Computed values

DFT-PBE gives Rb2TaNbO6 in I4mm a calculated band gap of 1.93 eV.
DFT-PBEsol predicts that L21 Co₂FeAl(110) surface (4.0 Å film) has a calculated band gap of 0.00 eV.
SCAN gives Si₂GeN₄(010) surface in #11 (7.4 Å film) a calculated band gap of 1.31 eV.
DFT-HSE06 gives TiO₂ (titania) in #137 a calculated band gap of 3.90 eV. In the lab, TiO2 (anatase, I41/amd) shows a band gap of 3.14 eV (powder, single-beam photoacoustic spectroscopy).
GW (G₀W₀@PBEsol) predicts that Sc₂TiSiO₇ in #8 has a calculated band gap of 6.48 eV.
PBE0@PBE predicts that zinc-blende cadmium telluride has a calculated band gap of 2.09 eV. When CdTe (F-43m) is measured, the band gap is 1.45 eV (298 K).
HSE06@PBE gives the (11-20) surface of BaAg2S2 in P-3m1 (8.8 Å film) a calculated band gap of 2.07 eV.
DFT-PBE gives AuFeSe₂(112̄0) surface in #160 (6.2 Å film) a calculated band gap of 0.00 eV.